* V2NbC in No. 63: HISS+SOC electronic DOS in a window of about ±0.2 eV centered on the Fermi energy 0.259 states/eV per atom
* Zn2CdMg2Te5 in No. 119: HSE06 calculated band gap Eg 2.24 eV
* Li2LaScTe4 in P2/m, on the lattice of Li2LaYTe4: r2SCAN (remark: without LO-TO splitting) ω_max(Γ) 232 1/cm
* PdRh2 in P-3m1: LDA mean atomic volume 13.6 Å³ per atom
* Ga2AlBSb4 in P-42m: r2SCAN (remark: without LO-TO splitting) ω_max(Γ) 474 1/cm
* Nb2WAu2 in I4/mmm: optB88-vdW (remark: doubtful: it includes the strain energy of another functional's geometry) formation energy -0.11 eV/atom
* PdNi5B6 in No. 8: r2SCAN density ρ 7.041 g/cm^3, average nearest-neighbor distance 1.907 Å, unit-cell edge length a 4.836 Å, lattice constant b 8.383 Å, lattice parameter c 5.640 Å, interaxial angle β in the conventional cell 106.5 deg
* NbTaGe in No. 69: r²SCAN+D3(BJ)+SOC calculated band gap Eg 0.00 eV
* MgCs2I3Br in No. 71: r2SCAN mean nearest-neighbour distance of I 2.941 Å
* YScMg in No. 107: PBEsol bulk modulus 45 GPa
* AgPdSrBa in No. 38, -1% biaxial strain in the (001) plane: PBEsol lowest ω_opt(Γ) (< 0 if imaginary) 64.48 1/cm
* TiSe in No. 221: r2SCAN electronic DOS in a window of about ±0.4 eV centered on the Fermi energy 0.538 states/eV per atom
* C54 TiSi2 in No. 70, -2.4% uniaxial strain along [100]: MACE-MPA-0 (machine-learned potential) mean atomic volume 13.8 Å³ per atom; vs measured: unstrained TiSi2 (Fddd): volume 14.14 Å³/atom (diffraction)
* Rb2SO2F4 in No. 139: r2SCAN formation energy -2.09 eV/atom
* CdO in R3m: HSE06 (remark: doubtful: it includes the strain energy of another functional's geometry) formation energy -1.03 eV/atom; vs measured: CdO (monteponite, Fm-3m): formation enthalpy -61.7 kcal/mol (298 K)
* Ag2SrTe2 in No. 164: LDA average electron effective mass 0.09 m₀
* Ga3InNP2As in No. 25, -1.5% biaxial strain in the (001) plane: CAM-B3LYP calculated lowest direct band-gap energy E_dir 3.217 eV
* HgRbTlTe in No. 216: r2SCAN average electron effective mass 0.47 m₀
* NiCo5 in No. 123: r2SCAN electronic DOS in a window of about ±0.2 eV centered on the Fermi energy 0.755 states/eV per atom, spin polarization near the Fermi level -65.46 %, polycrystalline shear modulus in the Voigt-Reuss-Hill approximation 105.7 GPa, VRH-averaged elastic modulus E 271.4 GPa, elastic stiffness constant C11 399.9 GPa, elastic stiffness constant C12 62.80 GPa
* InAuPt in No. 74: PET-OMat-S (machine-learned potential) polycrystalline shear modulus in the Voigt-Reuss-Hill approximation 43.91 GPa, VRH-averaged elastic modulus E 116.4 GPa, polycrystalline Poisson's ratio ν (Hill average) 0.325, polycrystalline P-wave velocity 3.608 km s⁻¹, shear sound speed (polycrystalline) 1.837 km s⁻¹, elastic Debye temperature θD 220.2 K
* CoAuS2 in No. 166: HSE06 highest zone-center phonon frequency of the computed cell 459.3 1/cm
* MgNi2Al in Fm-3m: WC electronic DOS in a window of about ±0.2 eV centered on the Fermi energy 0.578 states/eV per atom, average Fermi velocity 5.682 10⁵ m/s
* Ca6MgCd3In2 in I4mm: SevenNet-0 (machine-learned potential) lowest ω_opt(Γ) (< 0 if imaginary) 34.57 1/cm
* Ru4NiCo3 in No. 229, on the lattice of Co3NiMn4: PBEsol net magnetic moment μ 0.54 μ_B/atom
* SnHf2Se4Te2 in No. 156, on the lattice of Hf2TiSe4Te2: rVV10 lowest ω_opt(Γ) (< 0 if imaginary) 17.07 1/cm
* CuLaO2 in No. 194: WC polycrystalline shear modulus in the Voigt-Reuss-Hill approximation 28.07 GPa, VRH-averaged elastic modulus E 77.87 GPa, elastic stiffness constant C11 169.8 GPa, elastic stiffness constant C12 74.36 GPa, elastic stiffness constant C13 84.47 GPa
* ordered PbS0.5Se0.5 in No. 141: LDA (remark: without LO-TO splitting) ω_max(Γ) 190 1/cm
* ZnHgCd2Se2S2 in No. 25: DD-r²SCANH calculated band gap Eg 1.66 eV
* InLu3O4F4 in No. 1: WC average electron effective mass 0.50 m₀
* ScGaAl2N4 in P3m1, at 1.5 GPa: PBEsol mean atomic volume 11.5 Å³ per atom
* ZnBeSe2 in No. 115, +2% uniaxial strain along [001], other dimensions held: HSE06 calculated lowest direct band-gap energy E_dir 3.377 eV
* CoMnEuP2 in No. 119: MACE-MPA-0 (machine-learned potential) mean atomic volume 15.1 Å³ per atom